Computed values

GeZrO₄ (Cmmm, #65) was studied in DFT-PBE, where its lattice constant a equals 6.599 Å, its lattice constant b equals 6.742 Å, its c-axis length equals 3.080 Å, its mass per unit volume equals 5.523 g/cm³, its nearest-neighbor distance averaged over all atoms equals 1.964 Å and its min. internuclear distance equals 1.921 Å.
The (11-20) surface of KO3Br (R3m) (17.8 Å film) was studied in DFT-PBEsol, where its ionization potential equals 6.42 eV.
In2GaAlAs3P (Cm) was studied in PET-OMAD-S (machine-learned potential), where its shear modulus (VRH average) equals 30.34 GPa, its Young's modulus (Voigt–Reuss–Hill average) equals 78.18 GPa, its energy of mixing ΔE_mix (reference states: In₂GaAlAs₄ and In₂GaAlP₄, both in space group Cm) equals 5.041 meV/atom, its Poisson's ratio νH in the Hill approximation equals 0.289, its empirically estimated Vickers hardness equals 4.581 GPa and its longitudinal sound velocity vl (polycrystalline) equals 4.568 km s⁻¹.
Neutral v_{N} (next to 2 Al) in In₂AlN₃ (Cmc2₁, #36) (24-atom cell, from the pure elements) was studied in MACE-MPA-0 (machine-learned potential), where its defect formation enthalpy ΔHf equals 2.65 eV.
W substituting for Mo (site 2 of 2) in NbMo3Se8 (Imm2) (1 in 6) was studied in r2SCAN+rVV10 (remark: doubtful: it includes the strain energy of another functional's geometry), where its substitution energy E_sub equals 0.40 eV.
A (110)-oriented surface of B1 TiC (10.7 Å film) was studied in vdW-DF, where its density of states N(E) averaged over approximately EF ± 0.2 eV equals 0.350 states/eV per atom.
Within DFT-PBEsol, LaGa2 (Cmmm) (under -2.4% of biaxial strain in the (11-20) plane) is found to have a lattice constant a of 4.321 Å, a lattice constant b of 7.262 Å and a c-axis length of 4.263 Å.
A (001)-oriented surface of SC16 GaAs (Pa3̄, #205) (10.6 Å film) was studied in Tersoff (force field), where its surface energy equals 0.76 J m⁻². In experiments on GaAs (F-43m), the surface energy is 0.73 J/m² (single crystal, (110) face, indentation bend fracture).
Within DFT-PBE, P_{Ge} in Ge (1 in 32) (remark: doubtful: it includes the strain energy of another functional's geometry) is found to have a substitution energy E_sub of 0.46 eV.
Within DFT-PBE, zinc-blende CdSe is found to have a lattice constant a of 6.201 Å, a mass per unit volume of 5.331 g/cm³, a nearest-neighbor distance averaged over all atoms of 2.685 Å and an average bond length from Se to its 4 closest atoms of 2.685 Å. Measurements on it find a = 6.05 Å (sphalerite, 298 K) and a density of 5.66 g/cm³ (zinc blende).
Within DFT-PBE, a (110)-oriented surface of white tin (Sn) (4.1 Å film) is found to have a workfunction of 4.43 eV. Experiment gives Sn (β (white tin), I41/amd) a work function of 4.3 eV (photoelectric).
The (10-11) surface of Ni2Cu3 (R-3m) (8.7 Å film) was studied in RPBE, where its density of states N(E) averaged over approximately EF ± 0.2 eV equals 0.867 states/eV per atom, its DOS spin polarization near EF equals -45.14 % and its maximum atom-resolved spin moment equals 0.607 μ_B.
Zn_{Al} in ordered Ga₀.₅Al₀.₅P (R3m, #160) (1 in 7) was studied in DFT-PBE, where its lattice constant a equals 3.883 Å, its c-axis length equals 19.15 Å, its mean dopant–neighbour distance over the 4 closest atoms equals 2.377 Å and its atomic volume change ΔΩ/Ω0 equals -0.163 %.
Within DFT-HSE06, a (010) film of PtAuSn₈ (about 12 Å thick (on the ordered crystal's own axes), with Ge for the outermost Sn) is found to have a calculated electronic band gap of 0.00 eV.
A (110)-oriented surface of ordered W₀.₅Mo₀.₅Ge₀.₅Si₁.₅ (P4mm, #99) (9.1 Å film) was studied in DFT-PBE, where its workfunction equals 4.42 eV.
FeB-type HfSi was studied in DFT-PBEsol, where its volume equals 16.7 Å³/atom. In experiments on it, the volume is 16.97 Å³/atom (diffraction).
Within DFT-PBE, a (112̄0)-oriented surface of NiAs-type NiS (6.8 Å film) is found to have a workfunction of 4.95 eV.
Within HSE06@PBE, a (112̄0)-oriented surface of ordered Cd₀.₅Hg₀.₅S (R3m, #160) (6.2 Å film) is found to have an ionization potential of 6.30 eV.
Within PET-OMAD-S+D3(BJ) (machine-learned potential), ordered MoSe₁.₄Te₀.₆ (Cm, #8) (remark: without LO-TO splitting) is found to have a highest Γ-point phonon frequency of 335 cm⁻¹.
Within DFT-PBEsol, ordered Ge₀.₅Sn₀.₅O₂ (Cmmm, #65) is found to have a calculated maximum bandgap in the neighbourhood of the Fermi energy of 0.929 eV and a calculated highest occupied to lowest unoccupied eigenvalue gap of 0.929 eV.
The (001) surface of Al2Ge2O7 (C2/c) (9.1 Å film) was studied in PBE0@PBE, where its electron affinity (EA) equals 3.61 eV.
A (001)-oriented surface of B20 MnSi (8.9 Å film) was studied in DFT (LDA), where its density of states N(E) averaged over approximately EF ± 0.2 eV equals 0.708 states/eV per atom, its DOS spin polarization near EF equals -25.47 % and its maximum atom-resolved spin moment equals 2.429 μ_B.
Within WC, the (0001) surface of ilmenite-type ZnTiO3 (R-3) (4.6 Å film) (remark: doubtful: it includes the strain energy of another functional's geometry) is found to have a surface energy of 0.89 J m⁻².
Within SevenNet-0 (machine-learned potential), a (111)-oriented surface of Si (12.6 Å film, hydrogen-capped) is found to have an E_surf with the bulk solid and H₂ molecules as reference states of -0.038 J m⁻².